Calculated properties

crystal & symmetry & case & measured & method & remark & result \\
\hline
ordered InSe$_{0.5}$S$_{0.5}$ & P4/mmm & - & - & PET-MAD-S 1.6 (machine-learned potential) & - & average volume per atom 23.9 Å³/atom \\
Ta5Nb & P2/m & - & - & PET-OMAD-S (machine-learned potential) & - & bulk modulus 172 GPa \\
Ga$_3$InCu$_4$O$_8$ & P2/m & - & - & rVV10 & doubtful: it includes the strain energy of another functional's geometry & formation energy per atom -1.37 eV per atom \\
orthorhombic MgSiN2 & Pna21 & (100) surface, 10.6 Å film & - & GGA-PBEsol & - & ionization energy 4.84 eV \\
IGZO (InGaZnO$_4$) & R3m & Ti dopant on a Ga site, 1 out of 4 & - & GGA-PBE & doubtful & net μ$_{spin}$ per cell 0.087 μ_B; largest local magnetic moment (spin contribution) 0.054 μ_B \\
ordered Hf$_{0.5}$Zr$_{0.5}$O$_2$ & P2$_1$/c & (001)-oriented surface, 10.7 Å thick film & - & DFT-LDA & - & surface energy γ 1.67 J/m² \\
GaCsS$_2$-mC16 & - & - & volume = 30.83 Å³/atom (diffraction) & PET-OMat-S+D3(BJ) (machine-learned potential) & - & average volume per atom 30.6 Å³/atom \\
BAlAsSb & P3m1 & (11$\bar{2}$0)-oriented surface, 5.6 Å thick film & - & PET-MAD-S 1.6 (machine-learned potential) & - & surface energy γ 0.12 J/m² \\
phosphorus triiodide (PI$_3$) & R$\bar{3}$ & neutral F at an interstitial site, supercell of 32 atoms, under iodine-rich conditions & - & PBE+D3(BJ) & - & ΔE$_f$ -1.89 eV \\
TiGeSb & P4/nmm & (100) surface, 9.2 Å film & - & GGA-PBEsol & - & density of states within about 0.2 eV of the Fermi energy 0.713 states/eV per atom \\
zinc-blende scandium mononitride & F$\bar{4}$3m & - & ScN (Fm-3m): band gap = 0.9 eV & GW (G0W0@PBE) & - & computed electronic band gap 3.37 eV \\
NiPd$_3$ & C2/c & (001)-oriented surface, 8.8 Å thick film & - & r²SCAN & - & computed electronic band gap 0.00 eV \\
Bi$_5$Pt$_4$P$_3$ & R3 & - & - & GGA-PBEsol & - & ρ 12.44 g cm⁻³; mean distance to the closest neighbouring atom 2.535 Å; cell length a 9.135 Å; lattice parameter c 10.63 Å; average distance d$_{avg}$ from P to the 4 nearest atoms 2.502 Å; average distance d$_{avg}$ from Bi to the 4 nearest atoms 2.777 Å \\
GeTiO$_4$ & P$\bar{4}$2$_1$m & Nb dopant on a Ti site, 1 out of 4 & - & PET-OMat-S (machine-learned potential) & - & energy of substitution 1.67 eV \\
PtCuAl3 & P-3m1 & Co substituting for Al (next to 6 Al, 1 Cu and 4 Pt), 1 in 18 & - & GGA-PBE & - & density of states within about 0.4 eV of the Fermi energy 0.291 states/eV per atom; spin polarization ratio near the Fermi energy -31.53 %; net μ$_{spin}$ per cell 1.884 μ_B; largest local magnetic moment (spin contribution) 1.622 μ_B \\
TiSi$_2$O$_6$ & C222 & neutral vacancy on the Si sublattice, supercell size: 36 atoms, reference: pure elements & - & r²SCAN & - & ΔE$_f$ 14.26 eV \\
BiSbS$_2$I$_2$ & Pmc2$_1$ & Sn dopant on a Bi site, 1 out of 4 & - & PBE+D3(BJ) & doubtful: the moment doesn't fit the electron count, so bands are partly filled on this k-mesh & computed largest spacing between adjacent energy levels near the Fermi level 1.159 eV; computed electronic gap between occupied and empty levels 0.000 eV \\
AlInS$_3$ & Cm & 2D form, 2-layer & - & HSE06@PBE & - & computed minimum direct band gap 2.627 eV \\
Ta$_2$ScYO$_8$ & P2 & - & - & GGA-PBE & - & computed electronic band gap 4.23 eV \\
Ga$_3$Te$_2$S & - & 2D form & - & HSE06@PBE & - & computed electronic band gap 2.43 eV \\
PdCoGe$_2$ & Pmn2$_1$ & (100)-oriented surface, 5.1 Å thick film & - & r²SCAN & - & work function 4.60 eV \\
nickel monoaluminide (NiAl) & R$\bar{3}$m & (10$\bar{1}$0)-oriented surface, 5.5 Å thick film & - & GGA-PBEsol & - & mean distance to the closest neighbouring atom 2.392 Å; vertical distance between the film's topmost and bottommost nuclei 4.732 Å; minimum nearest-neighbour distance 2.341 Å \\
ordered Sr$_{0.5}$Ca$_{0.5}$Br$_2$ & R$\bar{3}$m & (11$\bar{2}$0)-oriented surface, 5.2 Å thick film & - & GGA-PBE & - & mean distance to the closest neighbouring atom 2.926 Å; vertical distance between the film's topmost and bottommost nuclei 3.034 Å; minimum nearest-neighbour distance 2.862 Å \\
ZrHfSr$_2$O$_6$ & I4/m & - & - & LAK & - & effective mass of electrons 0.69 m0 \\